Simulation summary

Calculations on lanthanum yttriate (space group #74) with DFT (PBEsol) yield a ΘD (elastic) of 418.1 K. Calculations on Mo2Ta2S5Te3 (space group P3m1) with rVV10 yield a volume per atom of 22 Å3/atom. With PET-OMat-S (machine-learned potential), we obtain for NaLiZnS₂ (space group #156) a ΔHf of -1.1 eV per atom. With DFT (r2SCAN), we obtain for orthorhombic barium silicide (space group #62) ((010) biaxial strain, ε = +0.75%) a volume per atom of 30 Å3/atom. When unstrained BaSi2 (Pnma) is measured, the volume is 29.03 Å³/atom (diffraction). With DFT (r2SCAN), we obtain for Sr₂LaFe₃O₉ (space group #164) ((0001) biaxial strain, ε = +1%) a magnetic moment per atom of 0.8 μB/atom. With WC, we obtain for Nb₂PtPd₃ (space group #25) (remark: doubtful: it includes the strain energy of another functional's geometry) a ΔHf of -0.5 eV per atom. Calculations on MoCu₃Te₄ (space group #215) with DFT (LDA) yield a B0 of 40 GPa. Calculations on CoV₂Si₂ (space group #127) with DFT (PBEsol) yield an average DOS within approximately ±0.2 eV of the Fermi level of 0.880 states/eV per atom, a spin polarization P close to the Fermi level of -3.07 % and a maximum spin magnetic moment on a single atom of 0.439 μ_B. With r2SCAN0, we obtain for RbCdCl₂Br (space group #123) a volume per atom of 30 Å3/atom. With hybrid DFT (HSE06), we obtain for AlB₄N₃P₂ (space group #160) an absorption edge at α = 10 μm⁻¹ of 4.983 eV, a R(589 nm) of 19.36 %, a real part of the complex refractive index at 589 nm of 2.571, an optical constant k at λ = 589 nm of 0.000, a real part of the complex refractive index at 193 nm of 3.376 and an optical constant k at λ = 193 nm of 0.865. With HISS, we obtain for RhPdAs (space group #129) a lowest q = 0 optical phonon frequency ν_opt (minus sign if imaginary) of 58.68 1/cm. Calculations on U₂RhCd₈ (space group #123) with DFT (LDA) (remark: doubtful: it includes the strain energy of another functional's geometry) yield a ΔHf of 0.2 eV per atom. With DFT (r2SCAN), we obtain for TaCoSi (space group #111) a ΔHf of -0.3 eV per atom. Calculations on HfSn4S4Se6 (space group P3m1) (-1% biaxial strain in the (0001) plane) with HSE06+D3(BJ) yield an absorption edge at α = 10 μm⁻¹ of 2.534 eV, a R(589 nm) of 28.67 %, a real part of the complex refractive index at 589 nm of 3.302, an optical constant k at λ = 589 nm of 0.093, a real part of the complex refractive index at 193 nm of 2.662 and an optical constant k at λ = 193 nm of 2.341. Calculations on TlNa2Bi (space group Pmmn) with DFT (PBEsol) yield a B0 of 24 GPa. With r2SCAN+D3(BJ), we obtain for C₁₀F₂₂ (space group #2) a volume per atom of 11 Å3/atom.